Within rev-vdW-DF2, trigonal SnSi2CGe2 in P3m1 (under an applied pressure of 2 GPa) is found to have an a-axis length of 3.186 angstrom, a c of 12.21 angstrom, a density of 5.136 g/cc, a mean nearest-neighbor separation of 2.230 angstrom, a minimum first-shell coordination distance d_min of Si of 1.892 angstrom and a longest Si–neighbour distance in the first coordination sphere of 2.431 angstrom.
cubic ReMgSr2O6 in Fm-3m was studied in GGA-PBE, where its a-axis length equals 7.973 angstrom, its density equals 6.314 g/cc and its mean nearest-neighbor separation equals 2.123 angstrom.
Rb2KFeF6 in Fm-3m was studied in GGA-PBEsol, where its a-axis length equals 8.858 angstrom, its density equals 3.630 g/cc and its mean nearest-neighbor separation equals 2.236 angstrom. When it is measured, a = 8.867 Å (cubic elpasolite).
Within PBE+D3(BJ), rhombohedral CuHFCl in R3m ((0001) biaxial strain, ε = -1%) is found to have an a-axis length of 3.815 angstrom, a density of 2.881 g/cc, a mean nearest-neighbor separation of 1.546 angstrom, a minimum first-shell coordination distance d_min of H of 0.956 angstrom, a longest H–neighbour distance in the first coordination sphere of 0.956 angstrom and an out-of-plane strain ε_⊥ for the (0001) orientation of 0.390 %.
Within GGA-PBE, cubic Cu5Hf in F-43m (under an applied pressure of 10 GPa) is found to have an a-axis length of 6.736 angstrom, a density of 10.78 g/cc, a mean nearest-neighbor separation of 2.511 angstrom and a d_avg (Cu site to first-shell neighbours) of 2.558 angstrom.
Within GGA-PBE, rhombohedral V3MnLi2O8 in R3m (under an applied pressure of 4 GPa) is found to have an a-axis length of 5.749 angstrom, a c of 14.62 angstrom, a density of 4.163 g/cc, a mean nearest-neighbor separation of 1.930 angstrom, a minimum first-shell coordination distance d_min of Li of 1.897 angstrom and a longest Li–neighbour distance in the first coordination sphere of 2.077 angstrom.
rhombohedral NbLiO3 in R3c ((0001) biaxial strain, ε = -1.5%) was studied in LDA, where its a-axis length equals 4.996 angstrom, its c equals 13.82 angstrom, its density equals 4.929 g/cc, its mean nearest-neighbor separation equals 1.897 angstrom, its minimum first-shell coordination distance d_min of Li equals 1.970 angstrom and its longest Li–neighbour distance in the first coordination sphere equals 2.193 angstrom. In the lab, unstrained NbLiO3 (R3c) shows a = 5.15, c = 13.864 Å (single crystal, 298 K, congruent composition). In the lab, unstrained NbLiO3 (ilmenite, R3c) shows a density of 4.628 g/cm³ (single crystal).
monoclinic V3Sr4O10 in C2/m was studied in PBE+U, where its a-axis length equals 5.602 angstrom, its b lattice parameter equals 5.618 angstrom, its c equals 14.10 angstrom and its conventional unit-cell parameter β equals 101.2 deg.
hexagonal AgBaAs in P6_3/mmc (-0.75% axial strain in the [0001] direction) was studied in GGA-PBE, where its a-axis length equals 4.666 angstrom, its c equals 9.026 angstrom, its density equals 6.246 g/cc, its mean nearest-neighbor separation equals 2.967 angstrom, its minimum first-shell coordination distance d_min of As equals 2.694 angstrom and its longest As–neighbour distance in the first coordination sphere equals 2.694 angstrom. As measured, unstrained AgBaAs (P63/mmc) has a = 4.607, c = 8.915 Å (powder XRD).
Within r²SCAN, tetragonal CuZrSiAs in P4/nmm ((001) biaxial strain, ε = -2%) is found to have an a-axis length of 3.578 angstrom, a c of 9.901 angstrom, a density of 6.755 g/cc, a mean nearest-neighbor separation of 2.565 angstrom, a minimum first-shell coordination distance d_min of Cu of 2.497 angstrom and a longest Cu–neighbour distance in the first coordination sphere of 2.530 angstrom. In experiments on unstrained CuZrSiAs (P4/nmm), a = 3.661, c = 9.604 Å (powder X-ray diffraction).
Ti2CoAl3 in P4mm (at 5 GPa) was studied in GGA-PBEsol, where its a-axis length equals 2.859 angstrom, its c equals 10.20 angstrom, its density equals 4.694 g/cc, its mean nearest-neighbor separation equals 2.570 angstrom, its minimum first-shell coordination distance d_min of Ti equals 2.709 angstrom and its longest Ti–neighbour distance in the first coordination sphere equals 2.860 angstrom.
tetragonal Al2Ga3N5 in I-4m2 was studied in r²SCAN, where its a-axis length equals 3.150 angstrom, its c equals 22.20 angstrom, its density equals 5.023 g/cc and its mean nearest-neighbor separation equals 1.915 angstrom.